* Co3SeSi2S in R3m: PET-OMat-S (machine-learned potential) E_form -0.21 eV/atom
* GaTe, sheet: DFT-PBEsol VBM depth below vacuum 5.34 eV
* TiSi2C3 in P3m1: PET-OMat-S (machine-learned potential) elastic tensor component C44 39.60 GPa, Hill-averaged Poisson ratio 0.300, polycrystalline longitudinal sound velocity 9.354 km/s, shear sound speed (polycrystalline) 4.997 km/s, θ_D^el 737.5 K
* Fe3CoS2Se2 in Pm: PET-OMat-S (machine-learned potential) E_form -0.24 eV/atom
* Mn9PtNi2 in P4/mmm: PET-OMat-S (machine-learned potential) (remark: not the ground state) lowest zone-center optical phonon frequency (negative if imaginary) 95.14 1/cm
* AlB2-type TaB2 in P6/mmm: RPBE mean density of states in a window of roughly ±0.2 eV centred on E_F 0.329 states/eV per atom, avg. Fermi velocity v_F 8.758 10⁵ m/s
* rocksalt LuBi in Fm-3m, [111] axis strained uniaxially by +1.6%: MACE-MPA-0 (machine-learned potential) volume per atom 30.0 Å3/atom
* rutile GeO2 in P42/mnm, +2.4% biaxial strain in the (001) plane: DFT-PBEsol volume per atom 9.7 Å3/atom [experiment: unstrained GeO2 (P42/mnm): volume 9.21 Å³/atom (diffraction)]
* Sr2Cu5Cd5 in P-6m2: SevenNet-l3i5 (machine-learned potential) Voigt–Reuss–Hill shear modulus 16.67 GPa, Young's modulus E in the Hill approximation 45.36 GPa, elastic tensor component C11 67.35 GPa, elastic tensor component C12 37.71 GPa, elastic tensor component C13 48.74 GPa, elastic tensor component C33 97.28 GPa
* Ba2InNbO6 in P4/mmm: DFT-PBE (remark: doubtful: the gap is so narrow that the bands may be inverted) hole effective mass (harmonic mean over directions) 0.664 mₑ
* GaBSb2 in R3m: DFT-PBE E_form 0.29 eV/atom
* Zn6SSe3Te2 in P3m1, at 1.5 GPa: PW91 hole effective mass (harmonic mean over directions) 0.226 mₑ
* α-NaFeO2-type KBiS2: DFT-PBE computed E_g^dir 1.768 eV [experiment: KBiS2 (alloy, Fm-3m): band gap 1.23 eV (diffuse reflectance)]
* cubic BaTiO3, +3% (110) biaxial strain: rigid-ion Morse (force field) volume per atom 13.4 Å3/atom [experiment: unstrained BaTiO3 (Pm-3m): volume 12.86 Å³/atom (diffraction)]
* Ti4FeIr2Cu in R-3m: MACE-MPA-0 (machine-learned potential) E_form -0.59 eV/atom
* H4NF in P63mc, +0.5% biaxial strain in the (0001) plane: DFT (r2SCAN) (remark: doubtful) hole effective mass (harmonic mean over directions) 7.202 mₑ
* LaCeH6 in R-3m: PET-OMat-S (machine-learned potential) (remark: without LO-TO splitting) ω_max(Γ) 1025 1/cm
* Pb5C4Ge in R3m: rev-vdW-DF2 mean density of states in a window of roughly ±0.2 eV centred on E_F 0.197 states/eV per atom
* Ta2NbCN2 in Pm, [010] axis strained uniaxially by +1.5%: DFT (r2SCAN) maximum first-shell N–neighbour separation r_max 2.212 Å, avg. transverse strain ε_T -0.269 %
* Mg2Cd2SSeTe2 in Pmm2, +0.5% biaxial strain in the (001) plane: DFT (r2SCAN) (remark: doubtful) hole effective mass (harmonic mean over directions) 0.372 mₑ
* cubic perovskite BaMoO3 in Pm-3m: DFT (r2SCAN) Hill-averaged Poisson ratio 0.278, polycrystalline longitudinal sound velocity 6.818 km/s, shear sound speed (polycrystalline) 3.780 km/s, θ_D^el 530.4 K
* Ga3P2As in Imm2: PBE+D3+SOC computed band gap E_g 1.06 eV
* hexagonal LiO, [11-20] axis strained uniaxially by -0.5%: HSE06@PBE computed E_g^dir 4.425 eV [experiment: unstrained LiO (P63/mmc): optical gap 3.0 eV (powder, 295 K, UV/Vis diffuse reflectance)]
* Cd5SSe4 in R3m: PET-OMat-S (machine-learned potential) lowest zone-center optical phonon frequency (negative if imaginary) 24.79 1/cm
* Ag7MnAs4 in P-42m, at 1 GPa: DFT-PBEsol mean density of states in a window of roughly ±0.4 eV centred on E_F 0.336 states/eV per atom, spin polarization near E_F 21.70 %, highest spin moment of any atom 3.129 Bohr magnetons
* galena (PbS) in Fm-3m: B3LYP computed E_g^dir 1.568 eV [experiment: smallest direct gap 0.41 eV (rocksalt, 300 K, direct)]
* CoPdSi2 in P21: WC mean density of states in a window of roughly ±0.2 eV centred on E_F 0.420 states/eV per atom
* WSSe in R3m: DFT (LDA) E_form -0.80 eV/atom
* CaC2-type BaC2: HSE06@PBE computed E_g^dir 3.185 eV
* Ge3N4 in I-43d: DFT-PBEsol (remark: doubtful: it includes the strain energy of another functional's geometry) ΔE (vs. P31c phase) 50.85 meV/atom
* KFeTe2 in C2/c, +1.5% biaxial strain in the (010) plane: PBE+U magnetic moment per atom 0.00 μ_B/atom
* 24R-SiC in R3m, +1.6% biaxial strain in the (10-10) plane: MEAM (force field) strain energy per atom 7.634 meV/atom, average in-plane normal stress (+ tensile, − compressive) 7.262 GPa